When CrSb2 (I4/mcm) is measured, the saturation moment per atom is 0.4 μB (saturation moment). When marcasite CrSb<sub>2</sub> is calculated with PBEsol, the magnetization M is 0.67 μ_B/atom.

When the tin tungsten oxide SnWO<sub>5</sub> (space group Pmn2<sub>1</sub>) is calculated with PET-OMat-S (machine-learned potential) (remark: doubtful), the min. optical phonon freq. at Γ (imag. as negative) is -29.69 cm^-1.

When FeTeSe (space group Pmn2<sub>1</sub>) is calculated with PET-OMat-S (machine-learned potential), the volume is 18.9 Å³ per atom.

When YGa2 (P6/mmm) is measured, a = 4.2, c = 4.1 Å. We ran PBEsol on intermetallic YGa<sub>2</sub> (space group P6/mmm) and found that its a-axis lattice constant is 4.161 Å, its lattice parameter c is 4.045 Å, its density ρ is 6.251 g/cm^3 and its average nearest-neighbor distance is 2.648 Å.